Simulation summary

According to DFT (r2SCAN), monoclinic Hf3SnO8(001) surface (space group P2) (against: GaAs) has a semilocal ionisation energy of 7.58 eV and a semilocal electron affinity of 3.17 eV.
At the DFT (r2SCAN) level, zircon-type thulium vanadate (remark: 4f levels left out) shows a theoretical band gap of 3.32 eV. Experimentally, it has a band gap of 3.7 eV (optical measurement).
At the DFT (r2SCAN) level, Au2SnO3 (space group P212121) shows a density of 9.77 g/cm³, an energy above competing phases of 420 meV/atom and a cohesive energy of 3.62 eV/atom.
According to HSE06 fit to orders, monoclinic MnBO3 (space group C2/c) (transition: Curie) has a Curie-Weiss temperature by the fit to orders in HSE06 of -15 K.
According to r2SCAN, against HSE06's band edges, an Al atom occupying a Ti lattice site in orthorhombic Sc2TiO5 (space group Cmc2_1) has a defect's donor level, below the conduction-band bottom of 3.86 eV.
At the r2SCAN+rVV10, against HSE06's band edges level, H in an interstitial position in orthorhombic NaInBr4 (space group P2_12_12_1) shows a defect's deepest level, from the nearer band edge of 1.28 eV, a defect's donor level, below the conduction-band bottom of 1.28 eV and a formation energy of interstitial H⁺ at the valence-band top of -0.67 eV.
At the DFT (r2SCAN) level, tetragonal MnFePd6 (space group P4/mmm) shows a volume of 14.6 Å³/atom.
According to DFT (r2SCAN), MgNb2Ru3 (space group P4/mmm) has a net magnetic moment of 0.00 μB/atom.
At the HSE06 with spin-orbit coupling where it matters, averaged at 300 K, over all directions level, orthorhombic Ag2SiTe2Se (space group Cmc2_1) shows a mean hole mass in HSE06 of 0.81 mₑ.
According to DFT (r2SCAN), trigonal K2Pb2Ge2O7 (space group P-3) has a density of 5.43 g/cm³, an energy above competing phases of -42 meV/atom and a cohesive energy of 4.45 eV/atom.
According to hybrid DFT (HSE06), triclinic BaNdEuNbO6 (space group P-1) (remark: 4f levels left out) has a theoretical band gap of 1.70 eV.
At the a search for hops corrected in HSE06 (with a learned potential, which alone relaxed some or all structures) level, orthorhombic RbPbBr3 (rubidium lead tribromide) (space group Pnma) (ion: Br, by: vacancy, directions: 1) (remark: here with no correction for the supercell's size) shows a migration barrier for Br by vacancies along the easiest path, by HSE06 of 0.058 eV.
At the DFT (r2SCAN) level, tetragonal Er5Pd2Te (space group I4/mcm) shows a volume of 24.7 Å³/atom.
According to derived from a search for surface states (r2SCAN), monoclinic strontium aluminate (remark: may differ on a face or cut of like energy) has a share of the crystal's semilocal gap that the face keeps of 76 %.
At the the study of doping limits (r2SCAN, against HSE06's band edges) level, tetragonal LaZnPO (space group P4/nmm) shows a p-type doping limit above the valence-band top of 0.06 eV and a n-type doping limit below the conduction-band bottom of 0.04 eV.
According to r2SCAN+rVV10, orthorhombic copper germanate (space group Pmma) has a density of 5.23 g/cm³ and a cohesive energy of 4.75 eV/atom. As measured, CuGeO3 (Pmma) has a density of 5.11 g/cm³.
According to r2SCANh, trigonal La12Ag3InGe4S28 (space group P3) has a density of 4.84 g/cm³ and an energy above competing phases of 50 meV/atom.
At the r2SCAN+U (on a learned potential's structures, which DFT didn't relax again where its forces were small, with any size correction from that potential's own relaxations) level, cubic Ba2NiWO6 (barium nickel tungstate) (space group Fm-3m) shows a migration barrier for O by vacancies in all three directions of 1.72 eV.
According to DFT (r2SCAN), orthorhombic TcSb2(110) surface (space group Pnnm) has a surface energy of 0.79 J/m2.
According to r2SCAN+rVV10, monoclinic Ni2MnTe3 (space group P2_1/m) has a density of 6.98 g/cm³, an energy above competing phases of 49 meV/atom, a cohesive energy of 3.75 eV/atom and a states at Fermi level of 0.62 per eV per atom.
At the hybrid DFT (HSE06) level, rhombohedral LiBiO3 (lithium bismuthate) (space group R-3) shows a volume of 12.5 Å³/atom.
At the DFT (r2SCAN) level, the (100) surface of PrOS (space group Cmce) (remark: 4f levels left out) shows an ionization energy of 5.56 eV.
At the DFT (r2SCAN) level, orthorhombic Sc3SbTe2 (space group Immm) shows a density of 5.55 g/cm³, an energy above competing phases of 43 meV/atom, a cohesive energy of 4.45 eV/atom and a states at Fermi level of 0.64 per eV per atom.
At the r2SCAN+rVV10 level, tetragonal Hg24Zn7TaSe32 (space group I-42m) (remark: the magnetic order is undecided) shows a largest atomic moment of 0.84 μB, a magnetisation of 0.00 T, a size of the spin polarisation at Fermi level of 0.00 % and a lead of parallel spins over the best other order of -1 meV per magnetic atom.
According to DFT (r2SCAN), antiperovskite Ca3SnO(100) surface (remark: on (100), with the saddle 0.56 eV below the gas) has a barrier to splitting gaseous NH3 in r2SCAN of 0.00 eV.
According to DFT (r2SCAN), cubic TiW2Re (space group F-43m) has a formation energy of -0.24 eV/atom.
According to hybrid DFT (HSE06), orthorhombic YAsO3 (space group Pnma) has a theoretical band gap of 3.75 eV.
According to r2SCAN+rVV10, trigonal barium disilicide has an elongation of the equilibrium shape of 1.35, a flatness of the equilibrium shape of 1, a share of the equilibrium shape on its main form of face of 28 %, a mean surface energy of the equilibrium shape of 0.647 J/m², a formation energy of a 5 nm particle of -0.324 eV per atom and a sphericity of the equilibrium shape of 0.93.
According to hybrid DFT (HSE06), monoclinic La6Zn2O10(O2) (space group Cm) has a theoretical band gap of 4.19 eV.
According to r2SCAN+U, Nd3Fe5O12 (space group Ia-3d) has a volume of 12.6 Å³/atom. As measured, it has a volume of 12.54 Å³/atom (298 K, diffraction).
According to DFT (r2SCAN), a dilute Zn solute in Ti2SiC (space group P63/mmc) has a heat of solution of Zn on Si's site of 0.17 eV, a heat of solution of Zn on Si's site at saturation of 0.17 eV and a change of volume by one atom of Zn on Si's site of 3.5 Å³.
At the DFT (r2SCAN) level, cubic Rh31Sn (space group Pm-3m) shows a volume of 13.9 Å³/atom.